Computed values

crystal	symmetry	system	lab value	theory	mean atomic volume [Å3/atom]
Cu2CdSiO4	C2/m	-	-	BEEF-vdW	12.3
Mo6PtRh	Pm-3	-	-	SCAN+rVV10	15.1
Y2Pt3PdSi2	P3m1, No. 156	-	-	r2SCAN	18.1
CaMgSb	I4/mmm, No. 139	-	-	optB88-vdW	26.8
BaCO3	R3m, No. 160	biaxially strained by +1% in the (0001) plane	unstrained BaCO3 (Pnma): volume = 15.22 Å³/atom (diffraction)	WC	14.7
Cs2LiLuCl6	Fm-3m	-	-	HSE06	28.9
LiRbKAs	F-43m	-	-	PET-MAD-S 1.6 (machine-learned potential)	32.5
Sc3InYN5	Imm2, No. 44	-	-	HSE06	12.2
TiNb2MoN4	P3m1	-	-	HSEsol	10.0
SnO2	I-4	-	SnO2 (P42/mnm): volume = 11.92 Å³/atom (diffraction)	PET-OMAD-S (machine-learned potential)	22.7
Ti3Si	Pm-3n, No. 223	-	-	LDA	14.6
Ni5Al3	Cmmm, No. 65	-	-	LDA	11.0
Rb2NaLi3H6	C2, No. 5	-	-	r2SCAN	14.5
Li3N	Pm-3m	+1% uniaxial strain along [001]	unstrained Li3N (P6/mmm): volume = 11.36 Å³/atom (diffraction)	PET-MAD-S 1.6 (machine-learned potential)	14.6
Mo3Ag	Immm, No. 71	-	-	r2SCAN	16.0
LiZn2GaS4	I-42m	-	-	AM05	19.6
IrRuGe	P-62m	-	-	rev-vdW-DF2	14.9
CaLa	P-3m1, No. 164	-	-	r2SCAN	40.8
ordered Ga0.75Al0.25N	P3m1, No. 156	biaxially strained by +1.2% in the (0001) plane	-	LDA	11.1
Mg2NiO3	Immm, No. 71	[100] axis strained uniaxially by -1%	-	r2SCAN+rVV10	9.1
K6H4IBr	C2/m, No. 12	-	-	PBEsol	27.8
Zn2Hg2SSeTe2	Cmm2, No. 35	-	-	PBEsol	27.3
Ni2AuSn2	P3m1, No. 156	-	-	r2SCAN	16.9
Ga2Al2P3Sb	R3m, No. 160	-	-	PBEsol	22.3